First-principles data

Compound; Space group; System; lab value; Method; Remark; Result
VNbN2; P-62m; -; -; DFT (LDA); doubtful: it includes the strain energy of another functional's geometry; ΔE relative to the P-6 configuration -10.12 meV per atom
Cu12Sn2SiGe; Fmm2; -2% biaxial strain in the (010) plane; -; MACE-MPA-0 (machine-learned potential); -; average volume per atom 13 Å^3/atom
Ir4In2EuGe4; I-42m; -; -; PBE+U; -; maximum site-projected spin moment 6.720 Bohr magnetons
KBiZr2O6; I-42m; -; -; DFT-r2SCAN; doubtful; formation energy from the elements -2.8 eV per atom
β′-AgCd; -; -; volume = 18.46 Å³/atom (diffraction); optB88-vdW; -; average volume per atom 20 Å^3/atom
α-WO3; P4/nmm; -; WO3 (phase not stated): Debye temperature = 380 K (1 to 55 K, calorimetric, heat capacity); MACE-MPA-0 (machine-learned potential); -; "C44 61.26 GPa; Poisson's ratio (Hill) 0.269; polycrystalline longitudinal sound velocity 6.713 km s⁻¹; shear sound speed (polycrystalline) 3.772 km s⁻¹; Debye temperature from elastic constants 512.8 K"
InBSb2; P3m1; +0.8% (11-20) biaxial strain; -; DFT-PBEsol; -; "density of states within about 0.2 eV of the Fermi energy 0.269 states/eV per atom; average Fermi velocity 4.938 10⁵ m/s; strain energy 0.989 meV per atom; avg. in-plane stress (+ = tension) 0.807 GPa"
PtIn4; Im-3m; -; -; DFT-PBEsol; -; bulk elastic modulus 70 GPa
orthorhombic tridymite (SiO2); C2221; uniaxially strained by +1.5% along [010]; -; non-SCC DFTB (tight binding); -; "strain energy 0.763 meV per atom; uniaxial stress (tension positive) 1.220 GPa"
SbGaN2; P3m1; -; -; DFT-PBE; -; "ρ_calc 5.360 g/cm3; mean distance to the closest neighbouring atom 2.033 Å; a 3.264 Å; mean distance d_avg of the 4 nearest atoms from the Sb site 2.441 Å"
Fe6PtCo; P4/mmm; +3% biaxial strain in the (110) plane, other dimensions held; -; DFT-PBEsol; -; "mean distance to the closest neighbouring atom 2.510 Å; minimum distance from Co to its nearest neighbors 2.487 Å; d_max from Co to its first coordination shell 2.487 Å"
HfZnO3; R3c; -; -; DFT-PBEsol; -; average volume per atom 11 Å^3/atom
Al2FeB6; C2/m; -; -; DFT-PBE; -; net spin moment 0.2 μB/atom
wurtzite AlAs; -; -; AlAs (F-43m): smallest direct gap = 3.02 eV; PBE+D4; -; computed min. direct gap 1.796 eV
NbInO4; Cmmm; -1% (001) biaxial strain; -; DFT (LDA); -; average electron effective mass 0.67 m_0
rock-salt BaS; Fm-3m; +1.5% biaxial strain in the (001) plane, other dimensions held; unstrained BaS (Fm-3m): highest zone-centre phonon = 150 cm⁻¹ (infrared reflection TO mode); DFT-PBEsol; without LO-TO splitting; highest Γ-point phonon frequency 151 1/cm